DFT results

HSE06+D3 run on triclinic C₁₆H₁₆N₂S₄ (P1̄) finished: largest S–ligand distance in the first coordination shell = 1.788 angstrom
PET-OMat-S (machine-learned potential) run on tetragonal Rb₃RhO₄ (I4/mmm), -3% uniaxial strain along [100] finished: volume = 21 Å³ per atom
r2SCAN meta-GGA run on TaMoCo8Al2 (P3m1) finished: net magnetization = 1.1 μB/atom
DFT (PBEsol) run on trigonal Sr₃Nb₂TiO₉ (P3̄m1) finished: average DOS within approximately ±0.4 eV of the Fermi level = 0.215 states/eV per atom, G_VRH = 97.71 GPa, VRH Young's modulus = 249.4 GPa, c11 = 309.1 GPa, c12 = 114.2 GPa, c13 = 133.6 GPa
rVV10 run on triclinic ScAl₃P₄S₁₂Se₄ (P1) finished: reciprocal of the direction-averaged inverse hole effective mass = 1.623 m0
SevenNet-0 (machine-learned potential) run on Zr4CuIn3 (P4/mmm), on the lattice of Zr4AuIn3 finished: c44 = 36.99 GPa, ν_H = 0.395, polycrystalline longitudinal elastic wave velocity v_l = 4.032 km/s, S-wave velocity of the polycrystalline material = 1.681 km/s, Θ_D (elastic) = 202.0 K
HSE06 hybrid DFT run on orthorhombic HfZrO₄ (Cmmm) finished: formation energy per atom = -3.7 eV per atom
DFT (PBEsol) run on monoclinic AgCuZnSnSe₄ (C2), C2 order finished: formation energy per atom = -0.3 eV per atom
rVV10 run on trigonal VHf₃S₄Te₄ (P3m1) finished: volume = 26 Å³ per atom
vdW-DF3-opt2 run on rhombohedral Sc₄Ag₂CuAl (R3̄m) finished: volume = 19 Å³ per atom
r2SCAN meta-GGA run on tetragonal Sc₂Ag₂Cu₂MgIn (P4̄m2) finished: formation energy per atom = -0.3 eV per atom
rev-vdW-DF2 run on monoclinic Pd₄Te₃SeBr₈ (Cm), on the lattice of Pd4Te3SeI8 (remark: doubtful) finished: effective mass of electrons = 1.63 m0
r2SCAN meta-GGA run on monoclinic Ba₂FeCu₃Ga₁₀ (Cm), at 5 GPa finished: lattice parameter a = 10.67 angstrom, b-axis length = 6.974 angstrom, cell parameter along the c axis = 8.101 angstrom, theoretical density = 7.244 g/cc, average nearest-neighbor distance ⟨d_NN⟩ = 2.485 angstrom, distance from copper to the closest atom in its first coordination shell = 2.319 angstrom
EAM (force field) run on rhombohedral Pt₄Au₃ (R3) finished: volume = 16 Å³ per atom
r2SCAN+rVV10 run on rhombohedral Mn₂Cl₂BrI (R3m), -0.5% uniaxial strain along [0001] finished: volume = 26 Å³ per atom
r2SCAN meta-GGA run on monoclinic Co₂Pt₃Ni₃ (Cm) finished: theoretical density = 14.35 g/cc, average nearest-neighbor distance ⟨d_NN⟩ = 2.503 angstrom, lattice parameter a = 16.97 angstrom, b-axis length = 2.646 angstrom, cell parameter along the c axis = 4.546 angstrom, conventional-cell β = 94.83 °
HSE06 hybrid DFT run on orthorhombic MgCd₃Se₃Te (Pmm2), on the lattice of MgPb3Se3Te (remark: doubtful: a control may not isolate what it is meant to, or may not be quite as described) finished: calculated E_g (direct) = 0.551 eV
PET-OMat-S (machine-learned potential) run on tetragonal LaFeNb₂O₇Br (P4/mmm) finished: bulk modulus B_0 = 130 GPa
PBEsol+SOC run on cubic TaRuCoGa (F4̄3m), +2% biaxial strain in the (111) plane, other dimensions held finished: net magnetization = 0.2 μB/atom
r2SCAN meta-GGA run on wolframite-type NiMoO₄ finished: optical absorption threshold at 10 per micron = 2.375 eV, reflectivity R(λ = 589 nm) = 28.82 %, index of refraction n for 589 nm light = 3.298, absorption index k at 589 nm = 0.243, index of refraction n for 193 nm light = 1.936, absorption index k at 193 nm = 1.281
SevenNet-l3i5 (machine-learned potential) run on KNiCl3 (Pm-3m) (remark: not the ground state) finished: volume = 23 Å³ per atom; vs measured: KNiCl3 (P63cm): volume = 23.80 Å³/atom (diffraction)
HSE06 hybrid DFT run on orthorhombic TiWMoCo (Imm2), +1% uniaxial strain along [010] finished: calculated band-gap energy = 0.0 eV
mBEEF run on tetragonal CrPt₃ (I4/mmm) finished: net magnetization = 0.7 μB/atom; vs measured: Cr0.25Pt0.75 (Pm-3m): saturation moment per atom = 0.63 μB (spontaneous magnetization)
r2SCAN meta-GGA run on rhombohedral BaFeNiP₂O₈ (R3) finished: average DOS within approximately ±0.4 eV of the Fermi level = 0.346 states/eV per atom, near-E_F spin polarization = -100 %, largest single-site spin moment (m_max) = 3.677 Bohr magnetons